compound  symmetry  case  theory  volume [Å³ per atom]  measured
hcp magnesium  -  P = 4 GPa  RPBE  21.4  Mg (P63/mmc) at ambient pressure: volume = 23.79 Å³/atom (diffraction)
TaWMo2  Fm-3m  -  DFT-PBE  16.3  -